Computed values

compound & space group & case & functional & result & experiment \\
\hline
Gd2MoO2 & I4/mmm, tetragonal & ε_[001] = +2%, uniaxial & HSE & calculated bandgap 0.00 eV & - \\
Au3BiInSn & R3, rhombohedral & - & HSE & DOS within ~0.2 eV of EF 0.267 states/eV per atom & - \\
YFeC2 & Cc & - & GGA-PBEsol & E_f -0.36 eV/atom & - \\
lead(II) oxide & Fm-3m, cubic & - & PET-OMat-S (machine-learned potential) & atomic volume 18.2 Å3/atom & PbO (P4/nmm): volume = 19.88 Å³/atom (300 K, diffraction) \\